Simulation summary

full-Heusler LiIrGa$_2$ by r²SCAN => near-Fermi-level density of states (DOS, window half-width ≈ 0.2 eV) 0.352 states/eV per atom, average electron speed at the Fermi level 8.758 10⁵ m/s
rock-salt YS (Fm-3m), +0.8% biaxial strain in the (001) plane by rev-vdW-DF2 => cell volume per atom 21.1 Å3/atom; vs experiment: unstrained YS (Fm-3m): volume = 20.65 Å³/atom (diffraction)
B2 RuTi by PBE => theoretical bandgap 0.00 eV; vs experiment: band gap = 0 eV (B2, a metal, no gap)
TiSiO4 (I-4m2) by PET-OMat-S (machine-learned potential) => G$_{VRH}$ 88.59 GPa, VRH-averaged elastic modulus E 232.1 GPa, elastic stiffness constant C$_{11}$ 356.1 GPa, elastic stiffness constant C$_{12}$ 122.5 GPa, elastic stiffness constant C$_{13}$ 147.6 GPa, elastic stiffness constant C$_{33}$ 287.3 GPa